Simulation summary

| compound | space group | system | method | remark | result | experiment |
|---|---|---|---|---|---|---|
| Ge2H12B2N2 | P21/c, #14 | - | DD-RSH-CAM | - | computed Eg 6.61 eV | - |
| Zr2Au4Cd3 | C2/m, #12 | - | AM05 | doubtful: it includes the strain energy of another functional's geometry | E_f -0.38 eV per atom | - |
| CoNi3Pd2 | P3m1, #156 | - | MACE-MPA-0 (machine-learned potential) | - | incompressibility 185 GPa | - |
| HfO2 | Pca21 | -0.75% uniaxial strain along [001] | HSE | - | computed Eg 6.10 eV | unstrained HfO2 (phase not stated): band gap = 5.6 eV |
| MoPt3 | Pmmm, #47 | - | DFT-LDA | - | computed Eg 0.00 eV | - |
| W3ZrS6Te2 | Imm2 | +1% uniaxial strain along [001] | rVV10 | - | atomic volume 21.8 Å³ per atom | - |
| NbW4Cr5 | P4/mmm, #123 | - | PET-OMat-S (machine-learned potential) | - | atomic volume 14.1 Å³ per atom | - |
| Ca6Cd2N | Fm-3m, #225 | - | r²SCAN | - | E_f -0.49 eV per atom | - |
| Mn5Co | Amm2, #38 | - | GGA-PBEsol | - | N(E) within ~0.2 eV of EF 1.256 states/eV per atom | - |
| W6SnPb | Pm-3, #200 | - | r2SCAN+rVV10 | - | N(E) within ~0.2 eV of EF 0.513 states/eV per atom | - |
| Ta2TiSi3C6 | P3m1 | +3% biaxial strain in the (11-20) plane, other dimensions held | HLE17 | doubtful: the average over energy may be far from the value at the Fermi level itself, and can even change the other way | N(E) within ~0.4 eV of EF 0.340 states/eV per atom | - |
| WTiS2Se2 | P-6m2, #187 | biaxially strained by -2.4% in the (0001) plane | r2SCAN+D3(BJ) | - | atomic volume 19.0 Å³ per atom | - |
| Zr4RuRh | P4/mmm | - | r²SCAN | - | cell length a 3.297 angstrom; lattice parameter c 10.57 angstrom; calculated density 8.225 g/cm³; mean distance to the closest neighbouring atom 2.840 angstrom | - |
| C4H10N2O4 | P212121, #19 | -1.5% equibiaxial strain in (001), other strain components zero | rVV10 | - | computed Eg 4.65 eV | unstrained C4H10N2O4 (P212121): optical gap = 5.1 eV (single crystal, UV-vis absorbance and diffuse reflectance edge) |
| MgCdNi4Ga2 | Cmmm, #65 | - | MACE-MPA-0 (machine-learned potential) | - | E_f -0.23 eV per atom | - |
| InAs7O12 | P1 | - | rev-vdW-DF2 | - | E_f -1.27 eV per atom | - |
| ScPbIO6 | P312, #149 | - | MACE-MPA-0 (machine-learned potential) | - | elastic tensor component C44 34.29 GPa; Poisson's ratio νH in the Hill approximation 0.302; polycrystalline P-wave velocity 4.842 km/s; speed of sound (shear waves, polycrystal) 2.579 km/s; Debye characteristic temperature from elastic data 344.8 K | - |
| Ni12AlSi3 | P4/mmm | - | BEEF-vdW | - | E_f -0.43 eV per atom | - |
| MnAu3In | P21/m, #11 | - | GGA-PBEsol | - | N(E) within ~0.2 eV of EF 0.315 states/eV per atom; spin polarization near the Fermi level -7.03 %; largest on-site spin moment 3.945 Bohr magnetons | - |
| CsHSe | P21/m, #11 | - | PBEsol+D4 | - | me* 0.34 m_e | - |
| LiCa5Hg5Sn | Imm2 | on the lattice of LiCa5Zn5Sn | HISS | - | computed Eg 0.00 eV | - |
| Zr2CrWN4 | C2/m, #12 | - | r²SCAN | - | ⟨dNN⟩ (Cr site, 6-fold coordination) 2.108 angstrom | - |
| Ga2Al2PAs3 | P3m1, #156 | - | GGA-PBEsol | doubtful | me* 0.12 m_e | - |
| Ti (titanium) | P6/mmm, #191 | +1% uniaxial deformation along [0001] | HSE | - | computed Eg 0.00 eV | unstrained Ti (P63/mmc): band gap = 0 eV (a metal, no gap) |